LaIrRhPt₃ (Imma)
functional: DFT-r2SCAN
mean density of states in a window of roughly ±0.4 eV centred on EF: 0.702 states/eV per atom
modulus of rigidity (Hill average): 86.35 GPa
Young's modulus (Voigt–Reuss–Hill average): 226.8 GPa
Poisson's ratio (Voigt–Reuss–Hill average): 0.313
longitudinal wave velocity of the polycrystalline aggregate: 4.526 km/s
aggregate shear-wave velocity VS: 2.360 km/s

Ru₆Pt₆CuNi₃ (Fmm2)
functional: r2SCAN+rVV10
mean density of states in a window of roughly ±0.4 eV centred on EF: 1.254 states/eV per atom

Ca3FeNb2O9 (P-3m1), at 6 GPa
functional: DFT-HSE06
mean density of states in a window of roughly ±0.4 eV centred on EF: 0.054 states/eV per atom
spin polarization around the Fermi energy: -96.62 %
max. atomic spin moment ms: 3.656 μB

CaEu2Al6Ge6 (P-31m), -4.5% biaxial strain in the (0001) plane, other dimensions held
functional: DFT-r2SCAN
mean density of states in a window of roughly ±0.4 eV centred on EF: 0.777 states/eV per atom
spin polarization around the Fermi energy: 89.12 %
max. atomic spin moment ms: 6.468 μB

TiCrB₄ (P6/mmm)
functional: DFT-r2SCAN
mean density of states in a window of roughly ±0.4 eV centred on EF: 0.443 states/eV per atom

Ta₄MoTe₁₀ (R3m)
functional: DFT-r2SCAN
mean density of states in a window of roughly ±0.4 eV centred on EF: 0.550 states/eV per atom

Mo2WVSe5Te3 (Pm), at 4.5 GPa
functional: optB88-vdW
remark: doubtful: the average over energy may be far from the value at the Fermi level itself, and can even change the other way
mean density of states in a window of roughly ±0.4 eV centred on EF: 0.366 states/eV per atom

Mo₂WCo₅Ni₄ (Pmm2)
functional: MS2
mean density of states in a window of roughly ±0.4 eV centred on EF: 1.176 states/eV per atom

Hf₃TiTa₄Si₄ (Amm2)
functional: DFT-HSE06
mean density of states in a window of roughly ±0.4 eV centred on EF: 0.353 states/eV per atom

LiNaBi2Te4 (Cmmm)
functional: DFT (LDA)
mean density of states in a window of roughly ±0.4 eV centred on EF: 0.503 states/eV per atom

Mn3Si2Te6 (P-31c), at 6 GPa
functional: TM
remark: not the ground state
mean density of states in a window of roughly ±0.4 eV centred on EF: 0.569 states/eV per atom
spin polarization around the Fermi energy: -9.54 %
max. atomic spin moment ms: 3.320 μB
experiment: Mn3Si2Te6 (P-31c) at ambient pressure: ordered moment 4.2 μB (single crystal, for Mn, 4 K, single-crystal neutron diffraction)

Cu₂SiSe₃ (Cm), Cm order with 50% unlike pairs
functional: WC
mean density of states in a window of roughly ±0.4 eV centred on EF: 0.288 states/eV per atom

Ti₃WSe₃Te₅ (P3m1)
functional: rev-vdW-DF2
mean density of states in a window of roughly ±0.4 eV centred on EF: 0.571 states/eV per atom

Hf₃Co₈Au (R3m)
functional: optB88-vdW
mean density of states in a window of roughly ±0.4 eV centred on EF: 1.348 states/eV per atom
spin polarization around the Fermi energy: -41.38 %
max. atomic spin moment ms: 0.951 μB

CrNi₂S₄ (P1̄)
functional: DFT-HSE06
remark: not the ground state
mean density of states in a window of roughly ±0.4 eV centred on EF: 0.171 states/eV per atom
spin polarization around the Fermi energy: 65.96 %
max. atomic spin moment ms: 2.751 μB

Zr₃VSi₄C₈ (P1)
functional: optB88-vdW
mean density of states in a window of roughly ±0.4 eV centred on EF: 0.222 states/eV per atom

Co3Al2Se6 (R3), spins 120° order
functional: WC
mean density of states in a window of roughly ±0.4 eV centred on EF: 0.696 states/eV per atom
max. atomic spin moment ms: 1.526 μB
E − E(parallel-spin start): -49.53 meV per Co atom

Mn₂Ir₅Rh₅ (Pmmm)
functional: TM
mean density of states in a window of roughly ±0.4 eV centred on EF: 1.010 states/eV per atom
spin polarization around the Fermi energy: 25.01 %
max. atomic spin moment ms: 2.892 μB

Ta₂Sn₃Te₁₀ (P3̄m1), +2% biaxial strain in the (0001) plane
functional: DFT (LDA)
mean density of states in a window of roughly ±0.4 eV centred on EF: 0.596 states/eV per atom

Mg₂ZrTaN₄ (Imma), Imma order with 62% unlike pairs
functional: DFT-HSE06
mean density of states in a window of roughly ±0.4 eV centred on EF: 0.119 states/eV per atom

orthorhombic MnAl₆, +3.6% shear strain between [001] and [100]
functional: DFT-PBEsol
mean density of states in a window of roughly ±0.4 eV centred on EF: 0.349 states/eV per atom
E(ε) − E(0): 3.472 meV/atom
tangential stress: 2.056 GPa

La4ZnCd2HgSi4 (C2), at 4.5 GPa
functional: DFT-PBEsol
mean density of states in a window of roughly ±0.4 eV centred on EF: 0.622 states/eV per atom

In₄SeS (R3̄m), at 2 GPa
functional: DFT-PBEsol
mean density of states in a window of roughly ±0.4 eV centred on EF: 0.362 states/eV per atom

Ta₂WFe (P4/mmm), spins alternating (001) planes
functional: DFT-HSE06
mean density of states in a window of roughly ±0.4 eV centred on EF: 0.579 states/eV per atom
max. atomic spin moment ms: 2.293 μB

FePb₄ (P4/mcc)
functional: PBEsol+SOC
remark: doubtful
mean density of states in a window of roughly ±0.4 eV centred on EF: 0.678 states/eV per atom

Ta₄MoRuC₂N₄ (Cm)
functional: AM05
mean density of states in a window of roughly ±0.4 eV centred on EF: 0.429 states/eV per atom

TaV2Rh3Ni6 (C2/m), +4.5% biaxial strain in the (100) plane, other dimensions held
functional: HISS
mean density of states in a window of roughly ±0.4 eV centred on EF: 0.439 states/eV per atom

Pt₂PdFe₉ (P4/mmm), -1% uniaxial strain along [001]
functional: TM
mean density of states in a window of roughly ±0.4 eV centred on EF: 1.019 states/eV per atom
spin polarization around the Fermi energy: -55.05 %
max. atomic spin moment ms: 2.704 μB

K₂TaAlO₆ (P4/mmm), P4/mmm order with 33% unlike pairs
functional: r2SCAN+D3(BJ)-ATM+SOC
remark: doubtful
mean density of states in a window of roughly ±0.4 eV centred on EF: 0.605 states/eV per atom

Sn₆Ge₇Pb₃ (Pm), at 1 GPa
functional: TASK
mean density of states in a window of roughly ±0.4 eV centred on EF: 0.126 states/eV per atom

Ti3S5 (C2/c)
functional: WC
remark: doubtful: the average over energy may be far from the value at the Fermi level itself, and can even change the other way
mean density of states in a window of roughly ±0.4 eV centred on EF: 0.612 states/eV per atom

PbCdSn2TeSe3 (Pmmm)
functional: mBEEF
remark: doubtful
mean density of states in a window of roughly ±0.4 eV centred on EF: 0.113 states/eV per atom